Computed values

cubic RuTe2, at 1 GPa / r2SCAN / Voigt-Reuss-Hill Poisson ratio ν_VRH: 0.219 / longitudinal wave velocity of the polycrystalline aggregate: 5.200 km s⁻¹ / shear sound speed (polycrystalline): 3.121 km s⁻¹ / elastic-constant Debye temperature TD: 366.4 K
Co5Al2In [I4/mmm, #139] / PBEsol / Voigt-Reuss-Hill Poisson ratio ν_VRH: 0.334 / longitudinal wave velocity of the polycrystalline aggregate: 5.790 km s⁻¹ / shear sound speed (polycrystalline): 2.892 km s⁻¹ / elastic-constant Debye temperature TD: 421.5 K
ZrHfZn4 [F-43m, #216] / PBEsol / Voigt-Reuss-Hill Poisson ratio ν_VRH: 0.281 / longitudinal wave velocity of the polycrystalline aggregate: 4.705 km s⁻¹ / shear sound speed (polycrystalline): 2.598 km s⁻¹ / elastic-constant Debye temperature TD: 342.6 K
Pb3P4 [P-43m] / PBEsol / Voigt-Reuss-Hill Poisson ratio ν_VRH: 0.150 / longitudinal wave velocity of the polycrystalline aggregate: 2.390 km s⁻¹ / shear sound speed (polycrystalline): 1.533 km s⁻¹ / elastic-constant Debye temperature TD: 170.2 K
Ir7Sn [Fm-3m] / PBEsol / Voigt-Reuss-Hill Poisson ratio ν_VRH: 0.270 / longitudinal wave velocity of the polycrystalline aggregate: 5.287 km s⁻¹ / shear sound speed (polycrystalline): 2.967 km s⁻¹ / elastic-constant Debye temperature TD: 402.0 K
Ni2In [Fd-3m, #227] / LDA / Voigt-Reuss-Hill Poisson ratio ν_VRH: 0.409 / longitudinal wave velocity of the polycrystalline aggregate: 4.718 km s⁻¹ / shear sound speed (polycrystalline): 1.852 km s⁻¹ / elastic-constant Debye temperature TD: 265.6 K
HfPtNiCu [Pmmm, #47] / PBEsol / Voigt-Reuss-Hill Poisson ratio ν_VRH: 0.365 / longitudinal wave velocity of the polycrystalline aggregate: 4.362 km s⁻¹ / shear sound speed (polycrystalline): 2.012 km s⁻¹ / elastic-constant Debye temperature TD: 279.1 K
SrZn3O4 [Pm-3m, #221] / AM05 / Voigt-Reuss-Hill Poisson ratio ν_VRH: 0.285 / longitudinal wave velocity of the polycrystalline aggregate: 6.132 km s⁻¹ / shear sound speed (polycrystalline): 3.361 km s⁻¹ / elastic-constant Debye temperature TD: 488.8 K
VWTaRu [F-43m, #216] / r2SCAN / Voigt-Reuss-Hill Poisson ratio ν_VRH: 0.318 / longitudinal wave velocity of the polycrystalline aggregate: 5.336 km s⁻¹ / shear sound speed (polycrystalline): 2.755 km s⁻¹ / elastic-constant Debye temperature TD: 371.2 K
LaAg4In [F-43m, #216] / HSE06 / Voigt-Reuss-Hill Poisson ratio ν_VRH: 0.301 / longitudinal wave velocity of the polycrystalline aggregate: 3.732 km s⁻¹ / shear sound speed (polycrystalline): 1.990 km s⁻¹ / elastic-constant Debye temperature TD: 238.4 K
Li7P [Fm-3m, #225] / PBEsol / Voigt-Reuss-Hill Poisson ratio ν_VRH: 0.341
Ti7InN2 [Fm-3m] / PBEsol / Voigt-Reuss-Hill Poisson ratio ν_VRH: 0.309 / longitudinal wave velocity of the polycrystalline aggregate: 6.968 km s⁻¹ / shear sound speed (polycrystalline): 3.663 km s⁻¹ / elastic-constant Debye temperature TD: 503.8 K
MgHgS2 [R3m, #160] / PBEsol (remark: doubtful: two programs disagree under PBEsol) / Voigt-Reuss-Hill Poisson ratio ν_VRH: 0.371 / shear sound speed (polycrystalline): 1.816 km s⁻¹ / elastic-constant Debye temperature TD: 211.5 K
PbWO3 [Pm-3m, #221] / vdW-DF3-opt1 / Voigt-Reuss-Hill Poisson ratio ν_VRH: 0.410 / longitudinal wave velocity of the polycrystalline aggregate: 4.875 km s⁻¹ / shear sound speed (polycrystalline): 1.906 km s⁻¹ / elastic-constant Debye temperature TD: 275.2 K
MgTiZnPt [F-43m, #216] / PBEsol / Voigt-Reuss-Hill Poisson ratio ν_VRH: 0.325 / longitudinal wave velocity of the polycrystalline aggregate: 4.758 km s⁻¹ / shear sound speed (polycrystalline): 2.422 km s⁻¹ / elastic-constant Debye temperature TD: 325.5 K
zinc-blende CdTe [F-43m] / PBEsol / Voigt-Reuss-Hill Poisson ratio ν_VRH: 0.348 / longitudinal wave velocity of the polycrystalline aggregate: 3.233 km s⁻¹ / shear sound speed (polycrystalline): 1.559 km s⁻¹ / elastic-constant Debye temperature TD: 160.5 K; vs expt.: Poisson's ratio 0.4, longitudinal speed of sound 3.4 km/s (zincblende, 300 K), transverse speed of sound 1.7 km/s (zincblende, 300 K), Debye temperature 163 K (zinc blende, from elastic constants)
Ba3MgN [Pm-3m, #221] / HSE06 / Voigt-Reuss-Hill Poisson ratio ν_VRH: 0.233 / longitudinal wave velocity of the polycrystalline aggregate: 3.562 km s⁻¹ / shear sound speed (polycrystalline): 2.102 km s⁻¹ / elastic-constant Debye temperature TD: 209.0 K
NaLaAuSb [F-43m, #216] / PBEsol / Voigt-Reuss-Hill Poisson ratio ν_VRH: 0.328 / longitudinal wave velocity of the polycrystalline aggregate: 3.240 km s⁻¹ / shear sound speed (polycrystalline): 1.638 km s⁻¹ / elastic-constant Debye temperature TD: 185.3 K
NbV3Au4 [I4/mmm, #139] / HSE06 / Voigt-Reuss-Hill Poisson ratio ν_VRH: 0.299 / longitudinal wave velocity of the polycrystalline aggregate: 3.749 km s⁻¹ / shear sound speed (polycrystalline): 2.008 km s⁻¹ / elastic-constant Debye temperature TD: 259.9 K
ScCdPt4 [F-43m] / PBEsol / Voigt-Reuss-Hill Poisson ratio ν_VRH: 0.326 / longitudinal wave velocity of the polycrystalline aggregate: 4.441 km s⁻¹ / shear sound speed (polycrystalline): 2.256 km s⁻¹ / elastic-constant Debye temperature TD: 292.2 K
Nb3Ir [Pm-3n, #223] / PBEsol / Voigt-Reuss-Hill Poisson ratio ν_VRH: 0.304 / longitudinal wave velocity of the polycrystalline aggregate: 5.740 km s⁻¹ / shear sound speed (polycrystalline): 3.048 km s⁻¹ / elastic-constant Debye temperature TD: 397.1 K; vs expt.: Debye temperature 377 K (calorimetric, specific heat)
NaCl-type YSb / LDA / Voigt-Reuss-Hill Poisson ratio ν_VRH: 0.265 / longitudinal wave velocity of the polycrystalline aggregate: 4.398 km s⁻¹ / shear sound speed (polycrystalline): 2.487 km s⁻¹ / elastic-constant Debye temperature TD: 271.4 K
Sr2RuGaO6 [Fm-3m, #225] / PBEsol (remark: not the ground state) / Voigt-Reuss-Hill Poisson ratio ν_VRH: 0.275 / longitudinal wave velocity of the polycrystalline aggregate: 6.896 km s⁻¹ / shear sound speed (polycrystalline): 3.843 km s⁻¹ / elastic-constant Debye temperature TD: 560.0 K
PdGa2F6 [Fm-3m] / PBEsol / Voigt-Reuss-Hill Poisson ratio ν_VRH: 0.373 / longitudinal wave velocity of the polycrystalline aggregate: 2.789 km s⁻¹ / shear sound speed (polycrystalline): 1.255 km s⁻¹ / elastic-constant Debye temperature TD: 170.8 K